DFT results

* MnP-type MoAs [Pnma, #62]: r2SCAN meta-GGA incompressibility 179 GPa
* Rb2CaSiO4 [I-4, #82], start: r²SCAN: GW (G0W0 from r²SCAN) calculated VBM–CBM gap 6.35 eV
* Ba2LaCu2Si2 [R-3m, #166]: r²SCAN+rVV10 interlayer sliding barrier 0.22 meV/Å², barrier height for layer gliding (at the higher-barrier gap where there are two) 0.22 meV/Å²
* Mo2SiO8 [C222_1, #20]: HSE06 hybrid DFT calculated VBM–CBM gap 2.36 eV
* LaAg4Sc3S8 (02-21) surface [P3m1, #156]: r2SCAN meta-GGA E_surf 0.46 J m⁻²
* Eu2BiO [I4/mcm, #140]: r²SCAN+rVV10 calculated VBM–CBM gap 0.00 eV
* ScCu3Al2 [P6/mmm, #191]: r2SCAN meta-GGA total magnetic moment per atom 0.00 Bohr magnetons per atom
* CsAgHfTe3 [P2_1/m, #11], elements: metals: r²SCAN+rVV10 minimum site-exchange energy of two unlike atoms 1.58 eV
* Mg3SbN [Pm-3m, #221]: r2SCAN meta-GGA G 68 GPa, modulus of elasticity 162 GPa
* MgZrCo4 (110) surface [F-43m, #216]: r2SCAN meta-GGA E_vac − EF 4.10 eV
* BaSrSiO4 [P212121]: an estimate of Ce³⁺'s light (r²SCAN+U ΔSCF and a learned potential's force constants, scaled to measurement) estimated Eem (Ce³⁺, 5d→4f) 3.06 eV
* Sr2Ca4Zn2As2Se5 [R-3m]: r²SCAN+rVV10 formation energy per atom -1.83 eV atom⁻¹
* CaCdFeGaO5 [P212121]: HSE06 hybrid DFT calculated direct band gap 3.39 eV
* Ba3V4O13 [C2/c, #15]: HSE06 hybrid DFT calculated VBM–CBM gap 4.57 eV
* NiCrO4 (011) surface [Cmcm, #63]: r2SCAN meta-GGA IP 7.35 eV
* Ga2TaSbO8 [C2/c]: r2SCAN meta-GGA cell volume per atom 10.6 Å³ per atom
* Ca7La16BeSn8O48 [P1, #1]: HSE06 hybrid DFT formation energy per atom -2.90 eV atom⁻¹
* BiTcO5 [P-1, #2]: rev-vdW-DF2 mass density 5.64 g/cm^3
* NiHfS2 [P3m1]: r2SCAN meta-GGA incompressibility 124 GPa
* KAs (001) surface [P2_12_12_1, #19]: r2SCAN meta-GGA E_surf 0.23 J m⁻²
* La2Pt [Pnma, #62]: r2SCAN meta-GGA formation energy per atom -0.90 eV atom⁻¹
* Na4Zr3O8 [P4_132, #213]: r2SCAN meta-GGA total magnetic moment per atom 0.00 Bohr magnetons per atom
* RhO2 [Pnma, #62]: r²SCAN+rVV10 cell volume per atom 10.9 Å³ per atom
* SnV2I6 [P-31m], (10-11) surface: r²SCAN+rVV10 E_surf 0.30 J m⁻²
* NaLiGa2Te4 (101) surface [I-4, #82], against: water: band alignment (HSE06, as a correction to r²SCAN+rVV10) (remark: from the mean of two faces 0.6 eV apart) HSE06 driving force for photocatalytic H₂ evolution at pH 7 0.78 eV, band-edge overpotential for oxygen evolution χ(O₂) at pH 7 (HSE06) 0.45 eV, min(HER margin, OER margin) at pH = 7 (HSE06, most stable surface) 0.45 eV
* NbPt2Zn [I4/mmm, #139]: r2SCAN meta-GGA mass density 14.82 g/cm^3, signed distance to the hull of all other phases (positive above) 118 meV per atom, cohesive energy of the solid 5.40 eV atom⁻¹, density of states at the Fermi level 0.50 per eV per atom
* KSbO3-type Bi3Ir3O11 (111) surface: r2SCAN meta-GGA E_surf 1.33 J m⁻²
* SrHg2In [Fm-3m]: r²SCAN+rVV10 cell volume per atom 25.9 Å³ per atom
* Hf2ZrC2N [Immm, #71]: r2SCAN meta-GGA total magnetic moment per atom 0.00 Bohr magnetons per atom
* V5O12 [P-1, #2]: r²SCAN+U cell volume per atom 15.1 Å³ per atom
* NH4KC2O4·H2O [P-1]: r²SCAN+rVV10 G 8 GPa, modulus of elasticity 22 GPa
* LiTa2N3 [Pnma, #62]: r2SCAN meta-GGA G 172 GPa, modulus of elasticity 415 GPa